First-principles data

HISS gives ZrRu2Sn (space group Fm-3m, cubic) (biaxially strained by +0.5% in the (001) plane) a lowest optical phonon at the zone centre (negative if imaginary) of 191.2 cm⁻¹.
MS2 predicts that SrNi2B2N (space group I4/mmm, tetragonal) (at the lattice parameters of SrRh2B2N) has a density of states within about 0.2 eV of the Fermi level of 0.563 states/eV per atom.
DFT (PBEsol) gives Mg2NbZn3 (space group P4/mmm) a density of states within about 0.2 eV of the Fermi level of 0.409 states/eV per atom, a Drude plasma energy (mean over directions) of 5.352 eV, a Drude plasma energy (in the basal plane) of 5.724 eV, a Drude plasma energy (along c) of 4.516 eV, a resistivity times mean free path, ρλ (mean over directions) of 11.79 10⁻¹⁶ Ω m² and a resistivity times mean free path, ρλ (in the basal plane) of 10.57 10⁻¹⁶ Ω m².
r2SCAN meta-GGA gives V5Fe (space group P4/mmm, tetragonal) (at the lattice parameters of Ta5Fe) (remark: doubtful; without LO-TO splitting) a highest zone-center phonon of 211 cm⁻¹.
PBEsol+D3 predicts that Ga2TeSe (space group R3m, rhombohedral) has an elastic constant C33 of 42.80 GPa, an elastic constant C44 of 11.93 GPa and a Poisson's ratio (Hill average) of 0.267.
r2SCAN meta-GGA gives Fe2Co3Ge (space group P-3m1, trigonal) ([0001] axis strained uniaxially by -1%) (remark: without LO-TO splitting) a highest zone-center phonon of 281 cm⁻¹.
rVV10 predicts that Zr4S3SeTe4 (space group P3m1, trigonal) has an elastic constant C33 of 37.96 GPa, an elastic constant C44 of 6.68 GPa and a Poisson's ratio (Hill average) of 0.288.
HSE06 hybrid DFT gives CsK2Cu3As2 (space group R-3m, rhombohedral) (pressurized to 4 GPa) a calculated smallest direct gap of 1.756 eV.
HSE06 hybrid DFT gives RbLiAg2Te2 (space group P-3m1, trigonal) a density of 5.503 g/cm³, a mean distance to the nearest neighbour of 2.999 Å, a lattice constant a of 4.734 Å, a lattice constant c of 8.757 Å and a mean distance from the Li site to its 12 nearest neighbours of 3.142 Å.
DFT (PBEsol) predicts that Ti2AlC MAX phase (space group P63/mmc) has a volume of 14 Å³ per atom.
PET-OMAD-S (machine-learned potential) gives YLuTaAsO8 (space group I-4m2, tetragonal) an elastic constant C44 of 26.57 GPa, a Poisson's ratio (Hill average) of 0.349, a longitudinal speed of sound in a polycrystal of 5.123 km/s, a transverse speed of sound in a polycrystal of 2.468 km/s and an elastic Debye temperature of 344.7 K.
HSE06+BSE predicts that Rb2MgICl3 (space group Immm) has a binding energy of the lowest direct exciton of 0.746 eV, an energy of the lowest bright exciton of 4.529 eV and a refractive index at 589 nm with excitons of 1.821.
HSE06 hybrid DFT predicts that Ag2CdVTe4 (space group I-42m, tetragonal) ([001] axis strained uniaxially by -0.5%) has a density of states within about 0.2 eV of the Fermi level of 0.287 states/eV per atom, a spin polarisation near the Fermi level of 63.42 %, a largest spin moment on one atom of 2.006 μB, an energy relative to the unstrained cell of 0.042 meV/atom and a uniaxial stress, positive in tension of -0.095 GPa.
MACE-MPA-0 (machine-learned potential) gives Hf5Cu (space group P4/mmm, tetragonal) a bulk modulus of 113 GPa.
LAK predicts that zinc-blende CdS (space group F-43m, cubic) ([001] axis strained uniaxially by -0.5%) has a volume of 27 Å³ per atom. Experiment gives unstrained CdS (F-43m) a volume of 24.81 Å³/atom (diffraction).
GFN1-xTB (tight binding) predicts that cubic InN (biaxially strained by -1.5% in the (110) plane) has an energy relative to the unstrained cell of 3.130 meV/atom and a mean in-plane stress, positive in tension of -1.960 GPa.